[HISS] Cs2PbCl2At2 (I4/mmm), at 1.5 GPa: average volume per atom = 42 A^3/atom
[PET-OMat-S (machine-learned potential)] Ga7NSb6 (R3m): average volume per atom = 28 A^3/atom
[revTPSS] intermetallic Sc2AgIn (P4/mmm), at 1 GPa: average volume per atom = 20 A^3/atom
[r²SCAN+rVV10] BaRhAsO6 (P312): average volume per atom = 14 A^3/atom
[SevenNet-l3i5 (machine-learned potential)] Sr2AgAuPd2Si4 (C222): average volume per atom = 20 A^3/atom
[vdW-DF-cx] intermetallic CrAu2Pd (P4/mmm): average volume per atom = 16 A^3/atom
[r²SCAN] K2NiF4-type Rb2MgF4 (I4/mmm), +2% uniaxial strain along [100]: average volume per atom = 16 A^3/atom
[HSE] lanthanum lutetium silver oxide La3LuAg4O4 (I4mm): average volume per atom = 21 A^3/atom
[PET-OMat-S (machine-learned potential)] Sn2Cd3SSe4 (R3m): average volume per atom = 25 A^3/atom
[PET-OMat-S (machine-learned potential)] barium cobalt silicide Ba2CoSi (R3m): average volume per atom = 34 A^3/atom
[HSE] intermetallic SrNiAuGa (R3m): average volume per atom = 22 A^3/atom
[r²SCAN] intermetallic La4Mg3Ga (R-3m), -1.5% uniaxial strain along [1-100]: average volume per atom = 30 A^3/atom
[DFT-LDA] AlGa2PAs2 (I-4m2): average volume per atom = 21 A^3/atom
[r²SCAN] intermetallic TiTaPtAl5 (P4/mmm): average volume per atom = 16 A^3/atom
[r²SCAN+D3(BJ)-ATM] indium copper gallium oxide InCu2Ga3O6 (C2/m): average volume per atom = 12 A^3/atom
[SevenNet-l3i5 (machine-learned potential)] Cu2SiSe3 (Imm2): average volume per atom = 21 A^3/atom
[MACE-MPA-0 (machine-learned potential)] intermetallic AuSn2 (Pnnm) (remark: doubtful: it relaxed to a cell whose proportions differ from the given one's by over 8%): average volume per atom = 27 A^3/atom [lab value: AuSn2 (Pbca): volume 23.72 Å³/atom (diffraction)]
[EAM (force field)] intermetallic Fe2Co2Al (R-3m): average volume per atom = 12 A^3/atom
[r²SCAN] Sr2CdSe2F2 (P-4m2): average volume per atom = 22 A^3/atom
[r²SCAN] Ti2NiAu (P4mm): average volume per atom = 15 A^3/atom
[SevenNet-0 (machine-learned potential)] calcium nitride CaN6 (Fddd): average volume per atom = 14 A^3/atom
[HSE] Sc5YN6 (P2/m): average volume per atom = 12 A^3/atom
[r²SCAN+SOC] magnesium scandium vanadium nitride MgScV2N (P4/mmm): average volume per atom = 14 A^3/atom
[SevenNet-l3i5 (machine-learned potential)] Sc2PtO2 (I4/mmm): average volume per atom = 14 A^3/atom